Calculated properties

## AcBi2NiNpO9 in P21
r²SCAN+U results
magnetic moment: 0.00 Bohr magnetons per atom

## cubic double perovskite AgBa2IO6
PBE results
formation energy: -1.44 eV atom⁻¹

## trirutile-type LiMgFeF6 in P42nm
r²SCAN+U results
theoretical direct band gap: 4.37 eV

## yttrium rhenium oxide Y5Re2O12 in C2/m
PBE results
volume: 13.3 Å³/atom

## La4O4Se3 in Amm2
PBE results
formation energy: -2.85 eV atom⁻¹

## ZrFeBe2 in R-3m
r2SCAN results
formation energy: -0.12 eV atom⁻¹

## lithium arsenide LiAs in P21/c
r2SCAN results
theoretical direct band gap: 1.00 eV

## LiCl·H2O in Cmcm
r2SCAN results
electronic contribution to the dielectric constant from r2SCAN: 2.58

## intermetallic Ba2Pd4GaSn in P-3m1
r²SCAN+rVV10 results
magnetic moment: 0.00 Bohr magnetons per atom

## B2O3 in Cc
HSE06 results
theoretical E_gap: 7.19 eV
experiment: B2O3 (α, hexagonal, P3121): band gap = 9.0 eV

## intermetallic Sm2Pt2Cd in P4/mbm
PBE results
formation energy: -0.98 eV atom⁻¹

## lithium indium chloride Li3InCl6 in Fmmm
PBEsol results
theoretical direct band gap: 3.49 eV

## intermetallic Zr2FeCo3 in R-3m
r2SCAN results
D_calc: 8.05 g/cm^3
formation energy with respect to competing phases: 68 meV atom⁻¹
cohesive energy E_c: 5.25 eV atom⁻¹
N(E_F): 0.74 per eV per atom

## Rh2Si in P-62m
r2SCAN results
theoretical E_gap: 0.00 eV

## FeF4 in P-421m
r²SCAN+U results
energy of the lowest non-ferromagnetic order relative to the ferromagnetic state: -3 meV per magnetic atom

## KLi3PbO4 in P-1
r2SCAN results
volume: 12.3 Å³/atom
experiment: volume = 12.34 Å³/atom (diffraction)

## thallium tantalum telluride Tl3TaTe4 in I-43m
HSE06 results
theoretical E_gap: 2.03 eV

## calcium scandium molybdenum oxide CaScMoO4 in Pnma
r²SCAN+U results
max. atomic moment: 1.67 Bohr magnetons
μ_0M: 0.00 T
energy of the lowest non-ferromagnetic order relative to the ferromagnetic state: -124 meV per magnetic atom

## AgNi2F6 in P21/c
r2SCAN results
formation energy: -1.92 eV atom⁻¹

## lithium zinc iron fluoride LiZnFeF6 in P42nm
r²SCAN+U results
magnetic moment: 0.00 Bohr magnetons per atom

## cesium tin chloride Cs4SnCl6 in R-3c
r²SCAN+rVV10 results
formation energy: -2.05 eV atom⁻¹

## MgTi2O5 in Cmcm
PET-OMat, Reuss's bound at 300 K, on a structure that the potential relaxed and DFT didn't results
Reuss bulk modulus at 300 K from a machine-learning interatomic potential: 151.6 GPa
experiment: bulk modulus = 165 GPa (karrooite (pseudobrookite type), ordered cations, K' fixed at 4, high-pressure X-ray diffraction)

## intermetallic Lu12Ni5Al2 in Imm2
r2SCAN results
volume: 22.2 Å³/atom

## molybdenum beryllium boride MoBeB in P-6m2
r2SCAN results
magnetic moment: 0.00 Bohr magnetons per atom

## SbAsS2F2 in Pmc21
HSE06 results
theoretical direct band gap: 2.39 eV

## manganese chromium niobium oxide Mn2CrNbO6 in R3
r2SCAN results
theoretical direct band gap: 1.93 eV

## intermetallic Yb5Pt3 in P63/mcm
r2SCAN results
D_calc: 12.78 g/cm^3
formation energy with respect to competing phases: 3 meV atom⁻¹
cohesive energy E_c: 4.46 eV atom⁻¹
N(E_F): 1.00 per eV per atom

## silver manganese oxide Ag2Mn3O8 in C2
r²SCAN+U results
D_calc: 5.71 g/cm^3
formation energy with respect to competing phases: 33 meV atom⁻¹

## intermetallic ScZr3Ni12 in P-6m2
r2SCAN results
formation energy: -0.44 eV atom⁻¹

## K2CeAg2S4 in C2/m
r²SCAN+rVV10 results
formation energy: -1.30 eV atom⁻¹

## cesium niobium sulfide CsNb3S6 in P-62m
r²SCAN+rVV10 results
max. atomic moment: 0.13 Bohr magnetons
μ_0M: 0.03 T
abs(P(E_F)): 30 %

## intermetallic OsBe2 in P63/mmc
PBE results
D_calc: 11.89 g/cm^3
formation energy with respect to competing phases: 1 meV atom⁻¹
cohesive energy E_c: 5.55 eV atom⁻¹
N(E_F): 0.62 per eV per atom